Simulation summary

formula  symmetry  case  observed  theory  remark  result
2H-indium(III) arsenide  -  +1% strain applied along the [11̄00] axis  InAs (P63mc): highest zone-centre phonon 217.2 cm⁻¹ (nanostructure, 78 K, Raman scattering)  PET-OMAD-S (machine-learned potential)  without LO-TO splitting  highest optical phonon frequency at Γ 208 cm⁻¹
Li2ScTa  Pmm2  -  -  PBE  -  E_f 0.38 eV atom⁻¹
NbWSe₄  P6̄m2, hexagonal  -  -  vdW-DF-cx  -  E_f -0.70 eV atom⁻¹
Pd3Cu  Cmmm  -  -  PET-OMAD-S (machine-learned potential)  -  volume 13.8 A^3/atom
Bi₂Te₃ (bismuth(III) telluride)  R3̄m, rhombohedral  (0001)-plane biaxial strain: +1.2%  -  GFN1-xTB (tight binding)  -  elastic strain energy 1.170 meV atom⁻¹; mean in-plane normal stress in the tension-positive convention 0.535 GPa
SrHfP₂  R3̄m, rhombohedral  under 1 GPa  -  PBEsol  -  volume 21.6 A^3/atom
Au3In2  P-3m1  -1% biaxial strain in the (0001) plane  unstrained Au3In2 (P-3m1): a = 4.537, c = 5.659 Å (X-ray diffraction)  PBE  -  lattice parameter a 4.648 Å; unit cell dimension c 5.810 Å; density 12.53 g/cm³; mean nearest-neighbor separation 2.814 Å; distance from indium to the closest atom in its first coordination shell 2.792 Å; d_max from In to its first coordination shell 3.377 Å
wurtzite gallium(III) arsenide  P6₃mc, hexagonal  -  GaAs (cubic, F-43m): band gap 1.35 eV  GW (G0W0@PBE)  -  computed band gap 1.27 eV
hcp copper  -  -  -  r2SCAN  -  lowest q = 0 optical phonon frequency ν_opt (minus sign if imaginary) 114.6 cm⁻¹
TaW3S7Se  P3m1  -  -  optB86b-vdW  -  electronic density of states near the Fermi level (within about 0.4 eV) 0.177 states/eV per atom
In₄Ga₃As₇  R3m, rhombohedral  (0001)-plane biaxial strain: -2%  -  PBEsol  -  lattice parameter a 4.093 Å; unit cell dimension c 72.65 Å; density 5.637 g/cm³; mean nearest-neighbor separation 2.507 Å; distance from arsenic to the closest atom in its first coordination shell 2.443 Å; d_max from As to its first coordination shell 2.630 Å
HfZrO₄ (hafnium zirconate)  I4₁/a, tetragonal  -  -  SevenNet-0 (machine-learned potential)  -  volume 11.5 A^3/atom
Zr₂Ti₂Hf₃Si₅  C2, monoclinic  under 1.5 GPa  -  PET-MAD-S 1.6 (machine-learned potential)  -  volume 17.5 A^3/atom
NbHf3O8  C222  -  -  PBEsol  doubtful  electronic density of states near the Fermi level (within about 0.4 eV) 0.329 states/eV per atom
Pt₈Ge₃Si₅  Pm, monoclinic  -  -  SevenNet-l3i5 (machine-learned potential)  -  volume 16.1 A^3/atom
CdZnSeTe  Pmm2, orthorhombic  -  -  Stillinger-Weber (force field)  without LO-TO splitting  highest optical phonon frequency at Γ 302 cm⁻¹
NaBiSe2  R-3m  -  -  r2SCAN  -  isotropic shear modulus μ (Hill approximation) 23.76 GPa; modulus of elasticity (Hill average) 59.08 GPa; C11 80.89 GPa; C12 22.91 GPa; C13 22.62 GPa
Mg₂Al₅  I4/mmm, tetragonal  -  -  SevenNet-l3i5 (machine-learned potential)  -  C44 7.84 GPa
BiTaO₄ (bismuth orthotantalate)  I4̄m2, tetragonal  under 5 GPa  BiTaO4 (Pnna) at ambient pressure: volume 13.72 Å³/atom (diffraction)  RPBE  -  volume 15.9 A^3/atom
CuAg₂AuSn₂  P3̄m1, trigonal  -  -  PET-OMat-S (machine-learned potential)  -  E_f 0.08 eV atom⁻¹
GaP (gallium(III) phosphide)  R3̄m, rhombohedral  under 8 GPa  GaP (phase not stated) at ambient pressure: band gap 2.25 eV (300 K, thermal band gap)  GW (G0W0@PBE)  -  computed band gap 1.16 eV
RuNbO4  Cmmm  +2.4% biaxial strain in the (100) plane  -  PBEsol  -  net magnetic moment μ 0.12 μB per atom
GeSc2Se2Te2  I-4m2  -  -  LDA  -  volume 24.6 A^3/atom
InAuNiSn  P3m1  -  -  LDA  doubtful: it includes the strain energy of another functional's geometry  E_f -0.27 eV atom⁻¹